Calculations on orthorhombic InGeTe$_2$ (Imma) with DFT (PBEsol) yield a computed band gap of 0.00 eV.
Calculations on monoclinic Li$_2$CdTe$_2$ (P2$_1$/m) (under an applied pressure of 1 GPa) with BLYP yield a computed band gap of 0.65 eV.
In the lab, unstrained LaOBr (P4/nmm) shows a band gap of 5.35 eV (powder, diffuse reflectance). With DFT-LDA, we obtain for LaOBr (P4/nmm) (on the lattice of YOBr) a computed band gap of 3.46 eV.
Calculations on cubic MoPtPdCu (F$\bar{4}$3m) (in the CoPtPdCu lattice) with TASK yield a computed band gap of 0.00 eV.
Calculations on ZrTi3B2 (P-1) (-1.5% biaxial strain in the (100) plane) with r²SCAN+D3(BJ)-ATM yield a computed band gap of 0.00 eV.
With PBEsol+DMFT, we obtain for Ni2CoCuIn2 (P3m1) (-1.5% biaxial strain in the (0001) plane) a computed band gap of 0.00 eV.
In the lab, ZrS2 (P-3m1) shows a band gap of 1.82 eV. With SCAN+rVV10, we obtain for hexagonal ZrS$_2$ (P6$_3$mc) a computed band gap of 1.32 eV.
With HSE06 hybrid DFT, we obtain for monoclinic HfVSe$_3$Te (Pm) a computed band gap of 0.00 eV.
With AM05, we obtain for ZrRuSb (P31m) a computed band gap of 0.00 eV.
With SCAN, we obtain for BeCu2PbTe4 (I-4) a computed band gap of 0.00 eV.
With DD-r²SCANH, we obtain for trigonal H$_8$TiN$_2$F$_6$ (P$\bar{3}$m1) (under an applied pressure of 2 GPa) a computed band gap of 10.24 eV.
Calculations on tetragonal ScPd$_2$Ga$_7$ (I4/mmm) with AM05 yield a computed band gap of 0.00 eV.
Calculations on cubic Zr$_3$InN (Pm$\bar{3}$m) with HSE03 yield a computed band gap of 0.00 eV.
Calculations on tetragonal PtCo$_2$Ni$_9$ (P4/mmm) (under an applied pressure of 4 GPa) with DFT (PBEsol) yield a computed band gap of 0.00 eV.
Calculations on rhombohedral ScGe$_3$O$_6$H$_3$ (R3m) (under an applied pressure of 3 GPa) with GLLB-SC yield a computed band gap of 3.39 eV.
Measurements on Sb (amorphous) find a band gap of 0.1 eV. Calculations on rhombohedral Sb (R-3m) with PBEsol+D3(BJ) yield a computed band gap of 0.00 eV.
Experimentally, HgI (I4/mmm) has a band gap of 2.37 eV (at 300 K, by optical absorption, on a single crystal). With rev-vdW-DF2, we obtain for tetragonal HgI (I4/mmm) (under biaxial strain of -2% in the (001) plane) a computed band gap of 0.91 eV.
With HSE06 hybrid DFT, we obtain for orthorhombic RuCo$_2$CuRh$_2$Al$_6$ (Pmm2) a computed band gap of 0.00 eV.
Calculations on orthorhombic Cl (Pbca) (under an applied pressure of 2 GPa) with HSE12s yield a computed band gap of 3.92 eV.
With DFT (PBEsol), we obtain for PbGe9 (I-4m2) (+1% biaxial strain in the (100) plane) a computed band gap of 0.00 eV.
Calculations on tetragonal O (P4$_1$2$_1$2) with rVV10+SOC yield a computed band gap of 0.95 eV.
With M05, we obtain for triclinic Y$_4$Ta$_2$O$_{11}$ (P$\bar{1}$) a computed band gap of 6.49 eV.
Calculations on tetragonal Fe$_4$CoTl$_5$ (P4/mmm) with N12 yield a computed band gap of 0.00 eV.
Calculations on tetragonal La$_4$Al$_2$O (I4/mmm) (in the La$_4$In$_2$O lattice) with HSE06 hybrid DFT yield a computed band gap of 0.00 eV.
Calculations on monoclinic CsAuTeSe$_2$ (C2/c) with HSE06 hybrid DFT yield a computed band gap of 1.23 eV.
Calculations on Si5Te6 (C2/m) with HSE06 hybrid DFT yield a computed band gap of 0.00 eV.
Calculations on Ba2CoZnO2S2 (P3m1) (on the lattice of Sr2CoZnO2S2) with HSE06 hybrid DFT yield a computed band gap of 2.96 eV.
Calculations on cubic Ni$_3$AuS (Pm$\bar{3}$m) with r²SCAN+rVV10 yield a computed band gap of 0.00 eV.
With r2SCAN meta-GGA, we obtain for TaMoRu3Co3 (P-4m2) (+0.75% shear strain between [100] and [001]) a computed band gap of 0.00 eV.
Calculations on Zn5CrNi2O8 (P4/mmm) with DFT (PBEsol) yield a computed band gap of 0.00 eV.
Calculations on NaSnBr3 (P1) (Cm order with 14% unlike pairs) with GW (G0W0 from r²SCAN) yield a computed band gap of 4.04 eV.
With DFT (PBEsol), we obtain for Y4GaInN6 (C2/m) a computed band gap of 1.09 eV.